DFT results

Li2NaInI4 [P2/m]; HSE06+BSE; n at 589 nm including e–h interaction 2.543
MgGeN$_{2}$ (magnesium germanium nitride) [I$\bar{4}$2d, tetragonal], at 3 GPa; HSE06+BSE; n at 589 nm including e–h interaction 2.297
ScAlN$_{2}$ (scandium aluminum nitride) [Pmc2$_{1}$, orthorhombic], [010] axis strained uniaxially by +0.75%; HSE06+BSE; n at 589 nm including e–h interaction 2.511
Na$_{3}$Cl$_{2}$Br [P$\bar{3}$m1, trigonal]; HSE06+BSE; n at 589 nm including e–h interaction 1.821
rock-salt magnesium selenide, [111] axis strained uniaxially by -1.5%; HSE06+BSE; n at 589 nm including e–h interaction 2.769 [lab value: unstrained MgSe (rock salt, Fm-3m): refractive index 2.44 (at 589 nm)]
AlN (aluminium nitride) [F$\bar{4}$3m, cubic], [111] axis strained uniaxially by -1.5%; HSE06+BSE; n at 589 nm including e–h interaction 2.259 [lab value: unstrained AlN (wurtzite, P63mc): refractive index 2.15 (300 K, infrared)]
Ba$_{2}$ZrSnO$_{6}$ (barium zirconium tin oxide) [Fm$\bar{3}$m, cubic]; HSE06+BSE; n at 589 nm including e–h interaction 2.158
CsRbLu$_{2}$O$_{4}$ (cesium rubidium lutetium oxide) [P$\bar{6}$m2, hexagonal]; HSE06+BSE; n at 589 nm including e–h interaction 2.080
Ba$_{3}$SrCl$_{8}$ (barium strontium chloride) [Pm$\bar{3}$m, cubic]; HSE06+BSE; n at 589 nm including e–h interaction 1.865
Mg$_{3}$ZnGe$_{4}$O$_{12}$ [C2, monoclinic]; G0W0+BSE; n at 589 nm including e–h interaction 1.797
Ca$_{2}$SSe [P4/mmm, tetragonal], +1.5% biaxial strain parallel to (001); HSE06+BSE; n at 589 nm including e–h interaction 2.465
SrAcGaO$_{4}$ (strontium actinium gallium oxide) [I4mm, tetragonal], lattice parameters set to SrAcAlO$_{4}$ values; HSE06+BSE; n at 589 nm including e–h interaction 2.139
BiNbO4 [C2/c]; HSE06+BSE; n at 589 nm including e–h interaction 2.632
θ-aluminum(III) oxide [C2/m, monoclinic]; HSE06+BSE; n at 589 nm including e–h interaction 1.792 [lab value: Al2O3 (sapphire, R-3c): refractive index 1.76 (birefringent)]
zinc metasilicate ilmenite, [1$\bar{1}$00] axis strained uniaxially by -2.25%; HSE06+BSE; n at 589 nm including e–h interaction 1.923 [lab value: unstrained ZnSiO3 (amorphous): refractive index 1.65 (at 589 nm)]
LiInO$_{2}$ (lithium indate) [I$\bar{4}$2d, tetragonal]; HSE06+BSE; n at 589 nm including e–h interaction 2.240
Mg$_{4}$Te$_{3}$S [Cm, monoclinic]; G0W0+BSE; n at 589 nm including e–h interaction 2.395
Mg$_{3}$ZnSe$_{4}$ (magnesium zinc selenide) [Amm2, orthorhombic], -2% biaxial strain parallel to (010); HSE06+BSE; n at 589 nm including e–h interaction 2.453
GaN (gallium mononitride), applied [0001]–[1$\bar{1}$00] shear of +3%; HSE06+BSE; n at 589 nm including e–h interaction 2.461 [lab value: unstrained GaN (P63mc): refractive index 2.6 (at 400 nm)]
NaBaSF [P4/nmm], +2.4% uniaxial strain along [001]; HSE06+BSE; n at 589 nm including e–h interaction 2.117
K$_{2}$LaYO$_{4}$ (potassium lanthanum yttrium oxide) [P2/m, monoclinic], applied [010]–[001] shear of +2.25%; HSE06+BSE; n at 589 nm including e–h interaction 1.993
Ge4S7O [P1]; HSE06+BSE; n at 589 nm including e–h interaction 2.637
GeSiO4 [Cmmm], -2% biaxial strain in the (001) plane; HSE06+BSE; n at 589 nm including e–h interaction 1.939
CsKNa2S2 [P4mm]; HSE06+BSE; n at 589 nm including e–h interaction 2.237
Be2SbN3 [Cmc21]; G0W0+BSE; n at 589 nm including e–h interaction 2.447
GaAl$_{2}$N$_{3}$ (gallium aluminum nitride) [I$\bar{4}$m2, tetragonal]; HSE06+BSE; n at 589 nm including e–h interaction 2.290 [lab value: GaAl2N3 (alloy, P63mc): refractive index 2.174 (film, in the basal plane, prism coupling at 632.8 nm)]
AgBO$_{2}$ (silver metaborate) [C2/m, monoclinic]; G0W0+BSE; n at 589 nm including e–h interaction 1.881
CaAl$_{2}$O$_{4}$ (calcium monoaluminate) [P2$_{1}$/m, monoclinic], [100] axis strained uniaxially by -1.2%; HSE06+BSE; n at 589 nm including e–h interaction 1.835 [lab value: unstrained CaAl2O4 (P21/c): refractive index 1.643 (at 589 nm)]
ZrSnGe$_{2}$O$_{8}$ [Imm2, orthorhombic]; HSE06+BSE; n at 589 nm including e–h interaction 2.082
ScGe$_{2}$TaO$_{6}$ [Amm2, orthorhombic]; HSE06+BSE; n at 589 nm including e–h interaction 2.376
β-tellurium(VI) oxide, -3% biaxial strain parallel to (11$\bar{2}$0); G0W0+BSE; n at 589 nm including e–h interaction 2.054
BaSrAl4S4Se4 [C222]; HSE06+BSE; n at 589 nm including e–h interaction 2.426